First-principles data

DFT (r2SCAN) predicts that SnZn3Ru4 (I4/mmm) has a V/N of 14.2 Å³/atom.

rev-vdW-DF2 predicts that cyclododecasulfur (S) (at 1.5 GPa) has a V/N of 22.9 Å³/atom. Measurements on S (Pnnm) at ambient pressure find a volume of 26.05 Å³/atom (diffraction).

r²SCAN+rVV10 predicts that AgSrBaSb (F-43m) has a V/N of 33.1 Å³/atom.

DFT (r2SCAN) predicts that AgLaC (P4/nmm) has a V/N of 22.3 Å³/atom.

HSE06+D3 predicts that C14H12N2S4 (P-1) (at 2 GPa) has a V/N of 10.2 Å³/atom.

r²SCAN+D3(BJ) gives TiRh2Al5 (Cm) (+1.6% uniaxial strain along [001]) a V/N of 14.6 Å³/atom.

SevenNet-0 (machine-learned potential) predicts that PdNiCo3Fe5 (Cm) (+1.5% uniaxial strain along [010]) has a V/N of 11.9 Å³/atom.

DFT (r2SCAN) predicts that IrSbTe (P2_1/c) has a V/N of 23.2 Å³/atom.

DFT (r2SCAN) predicts that Fe2Y (Fd-3m) (remark: doubtful) has a V/N of 16.5 Å³/atom.

SCAN+rVV10 gives SnTe (I4_1md) a V/N of 32.0 Å³/atom. In experiments on SnTe (Fm-3m), the volume is 31.11 Å³/atom (diffraction).

DFT (r2SCAN) predicts that Re3TaTi (Fmm2) (at 10 GPa) has a V/N of 15.0 Å³/atom.

DFT (r2SCAN) predicts that Rh3PtCo4 (R3m) (remark: doubtful) has a V/N of 12.8 Å³/atom.

DFT (r2SCAN) gives SnAg4 (C2/m) (+2.4% biaxial strain in the (100) plane) a V/N of 18.7 Å³/atom.

PET-OMAD-S (machine-learned potential) gives NiCoRu6Mo4 (Cm) (+0.75% uniaxial strain along [001]) a V/N of 13.6 Å³/atom.

DFT (r2SCAN) predicts that Hf2Ba3Se7 (I4/mmm) has a V/N of 29.9 Å³/atom.

r²SCAN+D3(BJ) predicts that C20H12F2N4O4 (Cc) has a V/N of 9.6 Å³/atom.

MACE-MPA-0 (machine-learned potential) gives Sr5N2Se2 (C2/m) (+1.5% biaxial strain in the (001) plane) a V/N of 27.7 Å³/atom.

DFT (r2SCAN) gives Zr6VSb2 (P-62m) a V/N of 21.9 Å³/atom.

r²SCAN+D3(BJ) gives C18H12N2O2 (C2) a V/N of 9.8 Å³/atom.

DFT (r2SCAN) predicts that Al8NAs4Sb3 (R3m) has a V/N of 23.6 Å³/atom.

DFT (r2SCAN) gives Cu2Sr3O5 (Cmmm) a V/N of 13.8 Å³/atom.

hybrid DFT (HSE06) predicts that AlCsAsH (P3m1) has a V/N of 24.8 Å³/atom.

MACE-MPA-0 (machine-learned potential) gives Ag6Ta7 (R-3m) a V/N of 17.7 Å³/atom.

SevenNet-0 (machine-learned potential) predicts that Al2ZnW (I-4m2) has a V/N of 14.7 Å³/atom.

GAM predicts that AuNi2La2 (Cmmm) has a V/N of 23.0 Å³/atom.

PET-OMAD-S (machine-learned potential) predicts that lonsdaleite Ge has a V/N of 22.8 Å³/atom. In the lab, Ge (Fd-3m) shows a volume of 22.64 Å³/atom (298 K, diffraction).

DFT-PBEsol predicts that MnPbIn2Cl6 (R-3) has a V/N of 27.9 Å³/atom.

DFT (LDA) predicts that Cd4PdCa5 (P4/mmm) has a V/N of 24.1 Å³/atom.

r²SCAN+D3(BJ) predicts that C20H14P2O2 (P-1) (remark: doubtful: the cell isn't fully relaxed) has a V/N of 10.2 Å³/atom.

DFT (r2SCAN) gives KRb2Pb2Cl8 (P-1) a V/N of 42.0 Å³/atom.

DFT-PBEsol predicts that ZnCa4Se5 (R-3m) has a V/N of 23.9 Å³/atom.

rev-vdW-DF2 gives Sn4NbS8Se2 (P3m1) a V/N of 22.8 Å³/atom.